First-principles data

* AlKTe2 in #15: r2SCAN+rVV10 lowest optical vibration at Γ -20 cm⁻¹, highest vibration at Γ, with the longitudinal shift 357 cm⁻¹
* TcNb3Cs2O12 in #160: r2SCAN, of the electrons alone, at long wavelengths refractive index 2.237, birefringence 0.022
* KSeCN in Pbcm: r2SCAN electronic permittivity 3.03
* tetragonal scheelite VBiO4 in #88: HSE06 theoretical least direct gap 3.37 eV, theoretical band gap with spin-orbit coupling 3.10 eV
* T2-Ta5SiB2 in #140: r2SCAN net magnetic moment 0.00 μB/atom
* BiKRb2Br6 in #225: r2SCAN+rVV10 theoretical band gap 3.86 eV
* AgPO3 in #19, spin-paired calculation: r2SCAN+rVV10 volume 12.8 Å³/atom; vs measured: AgPO3 (P21/c): volume = 13.11 Å³/atom (diffraction)
* Ge(TeO3)2 in P21: r2SCAN net magnetic moment 0.00 μB/atom
* AlF3 in #214: r2SCAN+rVV10 net magnetic moment 0.00 μB/atom
* ZrCeBa2O6 in #12: r2SCAN electronic permittivity by r2SCAN 4.75
* Zr5Pb3S in P63/mcm: r2SCAN volume 21.8 Å³/atom
* PtLu2N2 in #139: r2SCAN phonon-limited resistivity at 300 K 18.4 μΩ cm
* Tl2ZrB2O6 in #166: HSE06 theoretical band gap 4.81 eV
* KCl2F in #160: r2SCAN+rVV10 formation energy -1.54 eV/atom
* CaSbI2 in #164: r2SCAN with independent particles and HSE06's gap spread of the onset of absorption between polarisations 0.03 eV
* Pd2CaSrN2 in #47: r2SCAN+rVV10 volume 17.3 Å³/atom
* KOCN in #166: r2SCAN highest vibration at Γ, without the longitudinal shift 2302 cm⁻¹, strongest Raman line between 120 and 400 cm⁻¹ 129 cm⁻¹, scattering efficiency of the strongest Raman line between 120 and 400 cm⁻¹ 203.5 10⁻⁹ per cm and steradian, scattering efficiency of all the Raman lines between 120 and 400 cm⁻¹, longitudinal ones aside 203.7 10⁻⁹ per cm and steradian, share of the strongest Raman line between 120 and 400 cm⁻¹ in the spectrum's area 73 %
* LuHgSI in Pmmn: r2SCAN+D4 mean electron effective mass 0.75 m_e
* Zn12Y in #139: r2SCAN shear modulus 61 GPa, Young's modulus 151 GPa
* HfMgNaH5 in #156: r2SCAN density 4.54 g/cm³, cohesive energy 2.91 eV/atom, states at Fermi level 0.09 per eV per atom
* ZnIn2S4 in P3m1: r2SCAN+rVV10 mean electron effective mass 0.19 m_e
* Ag2GeMoO6 in #146: r2SCAN net magnetic moment 0.00 μB/atom
* CdLiRbO2 in #12: r2SCAN density-of-states mass of the electrons 0.38 mₑ, electron mass in the lightest direction 0.32 mₑ, electron mass in the heaviest direction 0.52 mₑ, electrons' distance to the next band at their edge 2.20 eV, density-of-states mass of the holes 3.51 mₑ, hole mass in the lightest direction 1.11 mₑ
* VMo2B4 in Immm: r2SCAN, from the Fermi surface mean plasma frequency 5.75 eV